DFT-PBE predicts that ZrTa3N4 (R-3m) (pressurized to 2 GPa) has a lattice constant a of 3.151 Å, a lattice constant c of 30.77 Å, a density of 12.99 g/cm³, a mean distance to the nearest neighbour of 2.208 Å and a mean distance from the Ta site to its 6 nearest neighbours of 2.206 Å.
DFT-PBEsol gives GaAl2As3 (Imm2) (pressurized to 1.5 GPa) a lattice constant a of 3.989 Å, a lattice constant b of 11.96 Å, a lattice constant c of 5.634 Å, a density of 4.305 g/cm³, a mean distance to the nearest neighbour of 2.440 Å and a shortest distance from As to its first shell of neighbours of 2.438 Å.
Measurements on EuNi4B (P6/mmm) find a = 4.989, c = 6.947 Å (298 K). PBE+U gives EuNi4B (P6/mmm) a lattice constant a of 5.115 Å and a lattice constant c of 6.849 Å.
DFT-PBEsol gives Mg2AsH (P4/mmm) a lattice constant a of 4.218 Å, a lattice constant c of 3.617 Å, a density of 3.214 g/cm³ and a mean distance to the nearest neighbour of 2.276 Å.
Experiment gives unstrained CdGeAs2 (amorphous) a density of 5.35 g/cm³ (melt-quenched glass). DFT-r2SCAN predicts that cadmium germanium arsenide (Aem2) ((100) in-plane biaxial strain of +1.6%) has a lattice constant a of 8.336 Å, a lattice constant b of 8.517 Å, a lattice constant c of 11.74 Å, a density of 5.336 g/cm³, a mean distance to the nearest neighbour of 2.479 Å and a shortest distance from Cd to its first shell of neighbours of 2.616 Å.
When GeO2 (P3221) is measured, a = 4.987, c = 5.652 Å (alpha-quartz type, 300 K, diffraction) and the density is 4.25 g/cm³ (hexagonal, 298 K). DFT-PBEsol predicts that alpha-quartz germania (P3_221) has a lattice constant a of 4.987 Å, a lattice constant c of 5.691 Å and a density of 4.253 g/cm³.
DFT-PBEsol gives WMo2 (C2/m) a lattice constant a of 9.411 Å, a lattice constant b of 4.440 Å, a lattice constant c of 5.430 Å, a density of 13.47 g/cm³, a mean distance to the nearest neighbour of 2.714 Å and a β of the conventional cell of 125.2 °.
PBE+D3(BJ) predicts that W4S5Se3 (P3m1) ((0001) in-plane biaxial strain of -3%) has a lattice constant a of 3.102 Å, a lattice constant c of 25.01 Å, a density of 9.022 g/cm³, a mean distance to the nearest neighbour of 2.423 Å, a shortest distance from Se to its first shell of neighbours of 2.513 Å and a longest distance from Se to its first shell of neighbours of 2.514 Å.
Experiment gives Al2S3 (P61) a = 6.42, c = 17.83 Å (hexagonal) and a density of 2.32 g/cm³ (single crystal). DFT-PBE gives α-aluminium sulfide (P6_1) a lattice constant a of 6.625 Å, a lattice constant c of 17.32 Å, a density of 2.272 g/cm³, a mean distance to the nearest neighbour of 2.267 Å, a shortest distance from S to its first shell of neighbours of 2.244 Å and a longest distance from S to its first shell of neighbours of 2.503 Å.
PBE+U gives Mg2VMn2O8 (Pmn21) a lattice constant a of 5.868 Å, a lattice constant b of 5.039 Å and a lattice constant c of 9.438 Å.
DFT-PBEsol predicts that BaSrHf2O6 (P4/mmm) ((001) in-plane biaxial strain of +1.5%) has a lattice constant a of 4.183 Å, a lattice constant c of 8.189 Å, a density of 7.858 g/cm³, a mean distance to the nearest neighbour of 2.236 Å, a shortest distance from Ba to its first shell of neighbours of 2.958 Å and a longest distance from Ba to its first shell of neighbours of 2.958 Å.
DFT-r2SCAN gives RuMoNiSi6 (I4mm) (at 4.5 GPa) a lattice constant a of 3.569 Å, a lattice constant c of 19.82 Å, a density of 5.580 g/cm³, a mean distance to the nearest neighbour of 2.375 Å and a mean distance from the Mo site to its 8 nearest neighbours of 2.568 Å.
DFT-PBE predicts that Ge2Si3 (Cm) has a lattice constant a of 13.09 Å, a lattice constant b of 3.952 Å, a lattice constant c of 9.670 Å, a density of 3.503 g/cm³, a mean distance to the nearest neighbour of 2.393 Å and a β of the conventional cell of 119.5 °.
DFT-PBE gives a nanosheet of molybdenum trisulphide a lattice constant a of 4.429 Å, a mean distance to the nearest neighbour of 2.194 Å, a shortest distance from S to its first shell of neighbours of 2.113 Å and a longest distance from S to its first shell of neighbours of 2.847 Å.
DFT-PBEsol predicts that KLiTa2O6 (Pmm2) has a lattice constant a of 3.969 Å, a lattice constant b of 7.935 Å, a lattice constant c of 3.980 Å, a density of 6.676 g/cm³ and a mean distance to the nearest neighbour of 2.027 Å.
PBE+D3(BJ) gives W2Se3S (Cm) a lattice constant a of 12.77 Å, a lattice constant b of 3.253 Å, a lattice constant c of 5.630 Å, a density of 9.135 g/cm³, a mean distance to the nearest neighbour of 2.470 Å and a β of the conventional cell of 98.28 °.
PBE+U gives LaVF6 (Cmme) a lattice constant a of 7.436 Å, a lattice constant b of 10.28 Å and a lattice constant c of 5.451 Å.
DFT-PBE predicts that MoWO6 (P4/mmm) ((001) in-plane biaxial strain of +1.5%) has a lattice constant a of 5.493 Å, a lattice constant c of 3.818 Å, a density of 5.417 g/cm³, a mean distance to the nearest neighbour of 1.924 Å, a shortest distance from O to its first shell of neighbours of 1.909 Å and a longest distance from O to its first shell of neighbours of 1.945 Å.
DFT-PBEsol gives HfWTi2Si4 (Pm) (uniaxial [010] strain of -1%) a lattice constant a of 5.003 Å, a lattice constant b of 3.666 Å, a lattice constant c of 6.467 Å, a density of 7.986 g/cm³, a mean distance to the nearest neighbour of 2.477 Å and a shortest distance from Si to its first shell of neighbours of 2.386 Å.
DFT-PBE predicts that Mn2Co2N (Cmmm) (+1.5% uniaxial strain along [100]) has a lattice constant a of 5.823 Å, a lattice constant b of 6.446 Å, a lattice constant c of 2.802 Å, a density of 7.635 g/cm³, a mean distance to the nearest neighbour of 1.914 Å and a shortest distance from N to its first shell of neighbours of 1.878 Å.
DFT-PBEsol gives TiNbSiGe (Pmmm) (uniaxial [001] strain of +3%) a lattice constant a of 3.513 Å, a lattice constant b of 4.569 Å, a lattice constant c of 7.760 Å, a density of 6.438 g/cm³, a mean distance to the nearest neighbour of 2.599 Å and a shortest distance from Ge to its first shell of neighbours of 2.575 Å.
Experimentally, HgSO4 (orthorhombic, Pmn21) at ambient pressure has a density of 6.5 g/cm³ (calculated from X-ray cell). DFT-PBE gives mercuric sulfate (F-43m) (pressurized to 4 GPa) a lattice constant a of 8.322 Å, a density of 3.418 g/cm³, a mean distance to the nearest neighbour of 1.578 Å, a shortest distance from Hg to its first shell of neighbours of 2.138 Å, a longest distance from Hg to its first shell of neighbours of 2.138 Å and a change in volume of -6.315 %.
DFT-PBE gives LuMn4Al8 (I4/mmm) a lattice constant a of 8.777 Å and a lattice constant c of 5.015 Å.
PBE+D3(BJ) predicts that Janus SnSSe (P3m1) ((0001) in-plane biaxial strain of +1.6%) has a lattice constant a of 3.814 Å, a lattice constant c of 5.807 Å, a density of 5.216 g/cm³, a mean distance to the nearest neighbour of 2.660 Å, a shortest distance from Se to its first shell of neighbours of 2.715 Å and a longest distance from Se to its first shell of neighbours of 2.715 Å.